{"compound": "stannous oxide (SnO)", "system": "F replacing O in a sheet, dopant: F, 25%", "method": "DFT (PBE)", "density of states N(E) averaged over approximately E_F ± 0.4 eV [states/eV per atom]": 0.401}
{"compound": "PbO", "space_group": "Pmn21", "system": "sheet, 4 layers", "method": "r2SCAN+D3(BJ)", "VBM depth below vacuum [eV]": 4.8}
{"compound": "ScV₂Ni₂N₅", "space_group": "Cmmm", "method": "DFT (PBEsol)", "ρ [g/cm3]": 4.055, "mean nearest-neighbour distance [Å]": 1.783, "a [Å]": 8.752, "b-axis lattice constant [Å]": 9.393, "c lattice constant [Å]": 3.330, "average distance from V to its 3 nearest neighbors [Å]": 1.806}
{"compound": "V₂CoNiSi₂", "space_group": "P-4m2", "system": "Nb replacing vanadium, substitution level 1/8", "method": "DFT (PBE)", "a [Å]": 3.871, "c lattice constant [Å]": 5.481, "doped-site bond distance d_avg, averaged over the 10 nearest neighbours [Å]": 2.629, "volume change per atom [%]": 1.659}
{"compound": "inverse perovskite Ca₃PbO", "system": "Mn replacing Pb, substitution level 1/8", "method": "DFT (PBEsol)", "remark": "doubtful: the moment doesn't fit the electron count, so bands are partly filled on this k-mesh", "net spin magnetization integrated over the cell [μB]": 4.316, "highest spin magnetic moment among all atomic sites [μB]": 4.388}
{"compound": "LaYTa₂O₈", "space_group": "P2", "method": "MACE-MPA-0 (machine-learned potential)", "mean atomic volume [Å³ per atom]": 13}
{"compound": "2H-WSSe", "space_group": "P6₃mc", "lab value": "WSSe (alloy, P63/mmc): optical gap 1.77 eV (1 layer, micro-photoluminescence peak)", "method": "vdW-DF-cx", "calculated minimum direct band gap [eV]": 1.721}
{"compound": "Co₃Ag₃Sb₂", "space_group": "P4mm", "method": "r2SCAN meta-GGA", "density of states N(E) averaged over approximately E_F ± 0.4 eV [states/eV per atom]": 0.525, "spin polarisation of the electronic states near the Fermi level [%]": -50.39, "highest spin magnetic moment among all atomic sites [μB]": 2.046}
{"compound": "Sc4InN5", "space_group": "I4/mmm", "method": "PET-OMat-S+D3(BJ) (machine-learned potential)", "mean atomic volume [Å³ per atom]": 12}
{"compound": "ordered Ta₁.₅Nb₁.₅RuC₂", "space_group": "P-3m1", "system": "Ge replacing Ru, dopant: Ge, 16.7%", "method": "DFT (PBE)", "density of states N(E) averaged over approximately E_F ± 0.4 eV [states/eV per atom]": 0.517}
{"compound": "ordered In₀.₅Ga₀.₅N", "space_group": "P-4m2", "system": "ε_biaxial = -2%, strain plane (001)", "lab value": "In0.5Ga0.5N (alloy, wurtzite, P63mc): band gap 1.75 eV (film, 295 K, optical absorption)", "method": "DFT (PBEsol)", "calculated energy separation between the highest filled and lowest empty states [eV]": 0.190, "calculated largest gap near E_F [eV]": 0.257}
{"compound": "Ba₃Zr₂O₇", "space_group": "I4/mmm", "system": "neutral O vacancy (site 2 of 3), 24-atom supercell", "method": "DFT (PBE)", "remark": "doubtful", "net spin magnetization integrated over the cell [μB]": 0.109, "highest spin magnetic moment among all atomic sites [μB]": 0.004}
{"compound": "Ti₂ZnSi", "space_group": "Pmmm", "method": "DFT (PBEsol)", "a [Å]": 2.746, "b-axis lattice constant [Å]": 3.840, "c lattice constant [Å]": 5.457, "ρ [g/cm3]": 5.458, "mean nearest-neighbour distance [Å]": 2.706, "min. internuclear distance [Å]": 2.690}
{"compound": "AlBN₂ (11-20) surface", "space_group": "R3m", "system": "film 7.1 angstroms in thickness", "method": "rev-vdW-DF2", "remark": "doubtful: it includes the strain energy of another functional's geometry", "surface energy per unit area [J/m²]": 1.6}
{"compound": "Hg₂PBr", "space_group": "R3m", "method": "DFT-LDA", "density of states N(E) averaged over approximately E_F ± 0.2 eV [states/eV per atom]": 0.115}
{"compound": "TiPt₃", "system": "thin film exposing the (111) face, approximately 9 Å thick, with Ni on the outermost Pt sites", "method": "DFT (PBE)", "work function Φ [eV]": 4.6}